rVV10 gives manganese bismuthide (MnBi) [P63/mmc] (-1.2% (0001) biaxial strain) a density of states within about 0.2 eV of the Fermi level of 0.488 states/eV per atom, a mean Fermi velocity of 5.455 10⁵ m/s, a spin polarisation near the Fermi level of 2.44 %, a largest spin moment on one atom of 3.437 μB and a mean in-plane stress, positive in tension of -1.162 GPa. In the lab, unstrained MnBi (P63/mmc) shows an ordered moment of 3.5 μB (single crystal, for Mn, 300 K, single-crystal neutron diffraction).
GGA-PBEsol gives orthorhombic TiNiSi (+3% (001) biaxial strain) a density of states within about 0.4 eV of the Fermi level of 0.605 states/eV per atom, an energy relative to the unstrained cell of 22.34 meV/atom and a mean in-plane stress, positive in tension of 9.079 GPa.
GGA-PBE gives Cd2SnSiN4 [Pc] (in the unit cell of Zn2SnSiN4) a mean electron effective mass of 0.20 m_e.
LDA predicts that germanium (Ge) has a shear modulus (Hill average) of 55.04 GPa, a Young's modulus (Hill average) of 131.8 GPa, an elastic constant C11 of 127.7 GPa, an elastic constant C12 of 45.11 GPa and an elastic constant C44 of 66.73 GPa. In the lab, it shows a shear modulus of 54.5 GPa (isotropic aggregate from single-crystal elastic constants), a Young's modulus of 133 GPa (polycrystal, 298 K), a C11 of 129.2 GPa (single crystal, 293 K, ultrasonic), a C12 of 48.3 GPa (single crystal, 298 K, adiabatic) and a C44 of 67.1 GPa (diamond structure).